[r2SCAN meta-GGA] hexagonal Ti2TaZn6 [P6/mmm, No. 191]: largest magnetic moment from the spin density integrated over an atomic sphere = 0.46 Bohr magnetons
[r2SCAN meta-GGA] Tl2Cr2US6 [C2/m]: largest magnetic moment from the spin density integrated over an atomic sphere = 2.83 Bohr magnetons
[r2SCAN+U] monoclinic ZnNiF5 [C2/c, No. 15]: largest magnetic moment from the spin density integrated over an atomic sphere = 0.97 Bohr magnetons, energy change from the most favourable altermagnetic order to the most favourable competing order = -2.0 meV per magnetic atom
[r2SCAN meta-GGA] monoclinic Li2PuSbSe4 [P2/m, No. 10]: largest magnetic moment from the spin density integrated over an atomic sphere = 4.81 Bohr magnetons
[r2SCAN+U] RaYb2Mn2O7 [I4/mmm]: largest magnetic moment from the spin density integrated over an atomic sphere = 3.30 Bohr magnetons
[r2SCAN+U] trigonal FePtSbO6 [P-31c, No. 163]: largest magnetic moment from the spin density integrated over an atomic sphere = 4.06 Bohr magnetons, mean spin splitting ⟨ΔE_s⟩ of the filled bands (topmost 1 eV) = 0.022 eV, splitting between spin-up and spin-down bands averaged over the bottom 1 eV of empty states = 0.018 eV, energy change from the most favourable altermagnetic order to the most favourable competing order = 5.8 meV per magnetic atom
[r2SCAN+U] Sr2MnGaO5 [Ima2]: largest magnetic moment from the spin density integrated over an atomic sphere = 3.26 Bohr magnetons, mean spin splitting ⟨ΔE_s⟩ of the filled bands (topmost 1 eV) = 0.014 eV, splitting between spin-up and spin-down bands averaged over the bottom 1 eV of empty states = 0.00 eV, energy change from the most favourable altermagnetic order to the most favourable competing order = 0.2 meV per magnetic atom; vs measured: ordered moment 3.16 μB (for Mn, neutron powder diffraction)
[r2SCAN+U] Li2Fe(HPO4)(PO4) [P21]: largest magnetic moment from the spin density integrated over an atomic sphere = 4.05 Bohr magnetons, mean spin splitting ⟨ΔE_s⟩ of the filled bands (topmost 1 eV) = 0.015 eV, splitting between spin-up and spin-down bands averaged over the bottom 1 eV of empty states = 0.004 eV, energy change from the most favourable altermagnetic order to the most favourable competing order = 2.5 meV per magnetic atom
[r2SCAN meta-GGA] monoclinic CoAu5Zn6 [C2/m, No. 12]: largest magnetic moment from the spin density integrated over an atomic sphere = 1.77 Bohr magnetons
[r2SCAN+U] orthorhombic Fe2GeO5 [Cmcm, No. 63]: largest magnetic moment from the spin density integrated over an atomic sphere = 3.89 Bohr magnetons, energy change from the most favourable altermagnetic order to the most favourable competing order = -90 meV per magnetic atom
[r2SCAN meta-GGA] NpMn2Si2 [I4/mmm]: largest magnetic moment from the spin density integrated over an atomic sphere = 3.67 Bohr magnetons
[r2SCAN+U] Sr2FeHfO6 [C2/m]: largest magnetic moment from the spin density integrated over an atomic sphere = 3.48 Bohr magnetons